Computed values

- α-quartz SiO2 (P3221): PET-OMAD-S+D3(BJ) (machine-learned potential) volume per atom 12.3 Å³ per atom; vs lab value: volume 12.56 Å³/atom (diffraction)
- Cu1 Li2 Na1 Se4 Ti1 (P4̄2m), -2% biaxial strain in the (001) plane: DFT (PBE) volume per atom 24.6 Å³ per atom
- NbW2MoSi8 (Cmmm): PET-OMat-S (machine-learned potential) volume per atom 13.9 Å³ per atom
- rock-salt scandium mononitride, -3.6% uniaxial strain along [110]: AM05 volume per atom 10.9 Å³ per atom; vs lab value: unstrained ScN (Fm-3m): volume 11.46 Å³/atom (diffraction)